non-SCC DFTB (tight binding) run on beta-cristobalite SiO2 in I-42d, -1.5% biaxial strain in the (001) plane finished: volume per atom = 13.7 Å^3/atom; vs expt.: unstrained SiO2 (P3221): volume = 12.56 Å³/atom (diffraction)
DFT (PBEsol) run on Rb2PdC2 in P-3m1 finished: volume per atom = 25.8 Å^3/atom; vs expt.: volume = 26.30 Å³/atom (diffraction)
PET-MAD-S 1.6 (machine-learned potential) run on Ruddlesden-Popper Sr2TiO4 in I4/mmm, -1.5% uniaxial strain along [001] finished: volume per atom = 13.5 Å^3/atom; vs expt.: unstrained Sr2TiO4 (I4/mmm): volume = 13.58 Å³/atom (diffraction)
SevenNet-l3i5 (machine-learned potential) run on MgZnSe2 in R-3m, -1% biaxial strain in the (0001) plane finished: volume per atom = 20.0 Å^3/atom
DFT (PBEsol) run on AlB2-type hafnium diboride in P6/mmm, No. 191 finished: volume per atom = 9.7 Å^3/atom; vs expt.: volume = 9.90 Å³/atom (diffraction)
DFT (PBEsol) run on wurtzite beryllium oxide finished: volume per atom = 6.9 Å^3/atom; vs expt.: volume = 6.90 Å³/atom (diffraction)
DFT (PBE) run on TiAl3 (titanium trialuminide) in P4/mmm, No. 123 finished: volume per atom = 16.5 Å^3/atom
r2SCAN meta-GGA run on alpha-zirconium in P63/mmc, No. 194 finished: volume per atom = 23.5 Å^3/atom; vs expt.: volume = 23.28 Å³/atom (diffraction)
PET-OMat-S (machine-learned potential) run on Sc2AlN3 in P-3m1, No. 164, +2% isotropic strain within the (10-10) plane finished: volume per atom = 10.8 Å^3/atom
SevenNet-0 (machine-learned potential) run on CsAu (cesium auride) in Pm-3m, No. 221, +2.4% isotropic strain within the (110) plane finished: volume per atom = 42.9 Å^3/atom; vs expt.: unstrained CsAu (Pm-3m): volume = 38.60 Å³/atom (293 K, diffraction)
PBE+D3(BJ) run on 3C-gallium phosphide, -2.4% isotropic strain within the (001) plane finished: volume per atom = 20.0 Å^3/atom; vs expt.: unstrained GaP (F-43m): volume = 20.24 Å³/atom (diffraction)
PET-OMAD-S (machine-learned potential) run on half-Heusler TiPtGe in F-43m, No. 216, under 12 GPa pressure finished: volume per atom = 16.2 Å^3/atom
PET-OMAD-S (machine-learned potential) run on YTi3N4 in Pm-3m finished: volume per atom = 10.6 Å^3/atom
PET-OMAD-S (machine-learned potential) run on AlB2-type zirconium diboride, under 2.5 GPa pressure finished: volume per atom = 10.0 Å^3/atom; vs expt.: ZrB2 (P6/mmm) at ambient pressure: volume = 10.18 Å³/atom (diffraction)
DFT-LDA run on zinc blende aluminum arsenide in F-43m, No. 216 finished: volume per atom = 22.4 Å^3/atom; vs expt.: volume = 22.67 Å³/atom (diffraction)
DFT (PBEsol) run on ZrTaCN in P4/mmm, No. 123 finished: volume per atom = 11.4 Å^3/atom
DFT-LDA run on cubic boron arsenide, +2.4% strain applied along the [001] axis finished: volume per atom = 13.6 Å^3/atom; vs expt.: unstrained BAs (F-43m): volume = 13.63 Å³/atom (diffraction)
Tersoff (force field) run on diamond (carbon), -2% isotropic strain within the (001) plane finished: volume per atom = 5.5 Å^3/atom; vs expt.: unstrained C (Fd-3m): volume = 5.67 Å³/atom (diffraction)
AM05 run on NbRuNiAl in P4mm, No. 99 finished: volume per atom = 13.7 Å^3/atom
DFT (PBEsol) run on D022 vanadium trialuminide in I4/mmm, No. 139 finished: volume per atom = 14.4 Å^3/atom
DFT (PBEsol) run on antiperovskite La3InN finished: volume per atom = 26.0 Å^3/atom; vs expt.: volume = 26.96 Å³/atom (diffraction)
PET-OMAD-S (machine-learned potential) run on B3 beryllium selenide, under 8 GPa pressure finished: volume per atom = 15.5 Å^3/atom
DFT (PBE) run on TiHfCN in P4/mmm, No. 123 finished: volume per atom = 11.1 Å^3/atom
r2SCAN meta-GGA run on wurtzite zinc selenide in P63mc, No. 186 finished: volume per atom = 22.7 Å^3/atom; vs expt.: volume = 22.39 Å³/atom (diffraction)
r2SCAN meta-GGA run on TaHfC2 in P-3m1 finished: volume per atom = 12.4 Å^3/atom
r2SCAN meta-GGA run on rock salt scandium antimonide, under 6 GPa pressure finished: volume per atom = 23.6 Å^3/atom; vs expt.: ScSb (Fm-3m) at ambient pressure: volume = 24.87 Å³/atom (diffraction)
DFT-LDA run on B20 CoSi in P213, at 3 GPa finished: volume per atom = 10.3 Å^3/atom
DFT-LDA run on θ-tantalum nitride in P-6m2, No. 187, +1.5% strain applied along the [0001] axis finished: volume per atom = 10.5 Å^3/atom; vs expt.: unstrained TaN (P-6m2): volume = 10.78 Å³/atom (diffraction)
DFT (PBE) run on ordered Zr0.75Ti0.25O2 in C222, No. 21 finished: volume per atom = 13.8 Å^3/atom
WC run on zinc-blende CdS in F-43m, +1.2% biaxial strain in the (001) plane finished: volume per atom = 24.9 Å^3/atom; vs expt.: unstrained CdS (F-43m): volume = 24.81 Å³/atom (diffraction)
DFT (PBE) run on Cs3NaF4 in Pm-3m finished: volume per atom = 25.9 Å^3/atom
PET-OMAD-S (machine-learned potential) run on Ti2HfC3 in I4/mmm, No. 139 finished: volume per atom = 10.8 Å^3/atom